Calculated properties

| Formula | Space group | Theory | Remark | Highest-frequency Γ mode without LO–TO splitting [1/cm] | lab value |
|---|---|---|---|---|---|
| AgAuBrI | P3m1, trigonal | PET-MAD-S 1.6+D3(BJ) (machine-learned potential) | without LO-TO splitting | 151 | - |
| zinc-blende CdTe | F-43m | SevenNet-0 (machine-learned potential) | without LO-TO splitting | 127 | highest zone-centre phonon = 141 cm⁻¹ (Raman scattering) |
| InBN₂ | R3m, rhombohedral | PET-OMAD-S (machine-learned potential) | without LO-TO splitting | 1148 | - |
| TaW2Nb2 | I4/mmm | MACE-MPA-0 (machine-learned potential) | without LO-TO splitting | 237 | - |